Computed values

At the DFT (r2SCAN) level, NiK2Te2O6 (space group R-3m) shows a net magnetic moment μ of 0.0 μ_B/atom.
At the DFT (r2SCAN) level, Hf2Mg3O7 (space group Cmc21) (+4.5% biaxial strain in the (001) plane) shows an average volume per atom of 12 Å³ per atom.
According to PET-OMat-S (machine-learned potential), CoFeLa2Si2 (space group P-4m2) has a G_VRH of 49.37 GPa, an E_VRH of 120.2 GPa, a c11 of 181.2 GPa, a c12 of 49.24 GPa, a c13 of 28.42 GPa and a c33 of 97.49 GPa.
At the DFT (PBE) level, Zr2HfO6 (space group C2) (-1% uniaxial strain along [001]) shows a maximum first-shell bond length around oxygen of 1.963 Å and an average Poisson strain of 0.436 %.
According to DFT (PBE), NbTaRb2O6 (space group Pmm2) (at 10 GPa) (remark: doubtful) has a directional harmonic mean hole mass ⟨1/mh*⟩⁻¹ of 1.409 m_0.
According to DFT (PBE), a nanosheet of ZrYCl2 (+3.6% biaxial strain in its plane) has a mean nearest-neighbour distance of 2.728 Å, a z_max − z_min of the atomic positions of 5.962 Å, a min. Cl–1NN distance of 2.689 Å and a maximum first-shell bond length around chlorine of 2.767 Å.
According to HSE06@PBE, SnZrS3Se (space group P3m1) has a calculated bandgap energy of 1.2 eV.
At the DFT (PBEsol) level, Cu3LaBa2O7 (space group Pmmm) (+3% biaxial strain in the (001) plane, other dimensions held) shows a mean nearest-neighbour distance of 2.148 Å, a min. Cu–1NN distance of 1.856 Å and a maximum first-shell bond length around copper of 2.145 Å.
At the DFT (r2SCAN) level, YAl3Te4 (space group I422) shows a density of 5.100 g/cm³, a mean nearest-neighbour distance of 2.828 Å, an a of 8.169 Å, a length of lattice vector c of 6.637 Å and a mean radius of the first coordination shell around the aluminum site of 3.259 Å.
At the PBE+D3(BJ) level, beta-InSe shows a G_VRH of 14.69 GPa, an E_VRH of 37.49 GPa, a c11 of 64.07 GPa, a c12 of 21.34 GPa and a c13 of 12.67 GPa.
According to DFT (PBEsol), Sn3SiC2 (space group P3m1) (at 3 GPa) has a density of electronic states g(E) within roughly 0.2 eV on either side of the Fermi level of 0.342 states/eV per atom.
According to PW91, OsMg2H6 (space group Fm-3m) (+2% biaxial strain in the (111) plane) has an E(ε) − E(0) of 2.752 meV atom⁻¹ and a mean in-plane stress σ∥ (positive = tensile) of 3.086 GPa.
At the vdW-DF level, NbTa2CN2 (space group Cm) shows a heat of formation of -1.1 eV atom⁻¹.
At the DFT (PBEsol) level, Hg5S4Te (space group I-4m2) (+2% biaxial strain in the (100) plane) shows an average volume per atom of 28 Å³ per atom.
At the PBE+D3(BJ) level, W3TaS8 (space group Pmm2) (at 8 GPa) shows an average volume per atom of 16 Å³ per atom.
According to hybrid DFT (HSE06), InCu2ScO4 (space group P-3m1) has a calculated bandgap energy of 2.0 eV.
At the MACE-MPA-0 (machine-learned potential) level, CdNa (space group Pmmn) (remark: doubtful: it relaxed to a cell whose proportions differ from the given one's by over 8%; without LO-TO splitting) shows a highest-frequency Γ mode without LO–TO splitting of 175 cm⁻¹.
At the SevenNet-l3i5 (machine-learned potential) level, IrNiGe (space group P63/mmc) shows a c44 of 44.19 GPa.
According to PW91, SnSiO4 (space group F-43m) (remark: doubtful) has a directional harmonic mean hole mass ⟨1/mh*⟩⁻¹ of 2.527 m_0.
According to MACE-MPA-0 (machine-learned potential), PdPtV6 (space group P4/mmm) has a heat of formation of -0.2 eV atom⁻¹.
At the PBE+D3(BJ) level, MoWS2Se2 (space group Cm) (+0.8% uniaxial strain along [010]) shows an a of 12.58 Å, a unit-cell parameter b of 3.242 Å, a length of lattice vector c of 5.564 Å, a density of 7.434 g/cm³, a mean nearest-neighbour distance of 2.446 Å and a min. S–1NN distance of 2.402 Å.
In experiments on ZnS (P63mc), the volume is 19.81 Å³/atom (diffraction). According to rSCAN, wurtzite ZnS (space group P63mc) has an average volume per atom of 20 Å³ per atom.
At the vdW-DF-C09 level, a sheet of TaS2 shows a work function Φ of 5.2 eV.
At the DFT (PBE) level, CaCdAsI (space group Pmm2) (+1% uniaxial strain along [001]) shows a calculated minimum direct energy gap of 1.428 eV.